Computed values

When As2 Ba1 Cd1 Li2 (#10) is calculated with r²SCAN, the magnetization M is 0.00 μB/atom.
We ran r²SCAN on Cu1 N1 P1 U1 (#129) and found that its mean atomic volume is 14.4 Å³ per atom.
We ran r²SCAN on PmMg4Zn2 (Fmmm) (remark: 4f moments left out) and found that its magnetization M is 0.00 μB/atom.
When CeCu2In (Fm-3m) is calculated with PBE, the shear modulus of elasticity is 37.9 GPa and the Young's modulus E is 98 GPa.
When Hf1 O4 Sr2 (#64) is calculated with r²SCAN, the formation energy from the elements is -3.44 eV per atom.
When Cr2 Mn1 S4 (#6) is calculated with r²SCAN, the mean atomic volume is 18.0 Å³ per atom. Experimentally, Cr2 Mn1 S4 (Fd-3m) has a volume of 18.45 Å³/atom (diffraction).
When Al1 Cr1 O7 V1 (#1) is calculated with r²SCAN+U, the theoretical density is 3.23 g/cm³ and the decomposition energy ΔEd (compound minus competing phases) is 29 meV/atom.
When Cs2ScIBr6 (Fm-3m) (no spin) is calculated with r²SCAN+rVV10, the formation energy from the elements is -1.44 eV per atom.
We ran r²SCAN on La2 N2 W1 (#129) and found that its magnetization M is 0.00 μB/atom.
When Fe1 Ge2 (#140) is calculated with PBEsol, the formation energy from the elements is -0.15 eV per atom.
When Co2 O6 Te1 (#149) is calculated with r²SCAN+rVV10 (remark: the magnetic order is undecided), the maximum on-site magnetic moment is 2.83 Bohr magnetons, the μ0M is 0.52 T, the magnitude of the spin polarization at the Fermi level is 100 % and the energy gain of the FM state over the most stable alternative spin configuration is 5 meV per magnetic atom.
When Bi2 Ca1 (#139) is calculated with a learned potential, on a structure that the potential relaxed and DFT didn't, the equilibrium volume V0 from ML force field relaxation only (no DFT relaxation) is 31.29 Å³ per atom, the MLIP formation energy (MLIP-relaxed structure, no DFT relaxation) is -0.472 eV per atom and the machine-learned force field energy above the hull of competing phases (MLFF-optimised geometry, not optimised by DFT) is 134 meV/atom. Experimentally, Bi2 Ca1 (Cmcm) has a volume of 30.82 Å³/atom (diffraction).
We ran a test of r²SCAN+U's magnetic order (no splitting calculated) on Co1 Cu1 O6 Se2 (#14) and found that its HSE06 mean altermagnetic band splitting is 0.000 eV.
When Fe3 Na2 O6 (#2) is calculated with r²SCAN, the formation energy from the elements is -1.66 eV per atom.
We ran r²SCAN+rVV10 on Br3 Li1 Mg3 S2 (#156) and found that its formation energy from the elements is -1.65 eV per atom.
We ran r²SCAN on BaAlBO4 (Cm) and found that its theoretical density is 4.19 g/cm³, its decomposition energy ΔEd (compound minus competing phases) is 24 meV/atom and its E_coh is 6.40 eV per atom.